First-principles data

| crystal | space group | case | functional | remark | result | measured |
|---|---|---|---|---|---|---|
| HgPbSe2 | P-4m2 | +3% biaxial strain in the (110) plane, other dimensions held | PET-OMat-S (machine-learned potential) | - | E_strain 13.68 meV atom⁻¹; mean biaxial stress (tension positive) 1.913 GPa | - |
| Al2Mg6N | No. 225 | at the lattice parameters of Mg6Ga2N | HSE06 | - | calculated band gap 0.00 eV | - |
| NiCoZrSi2 | No. 119 | - | PBEsol | without LO-TO splitting | highest Γ-point phonon frequency 496 cm-1 | - |
| CsBrF6 | No. 166 | (11-20) biaxial strain, ε = +0.75% | SG4 | without LO-TO splitting | highest Γ-point phonon frequency 546 cm-1 | unstrained CsBrF6 (R-3): highest zone-centre phonon = 562 cm⁻¹ (powder, Raman) |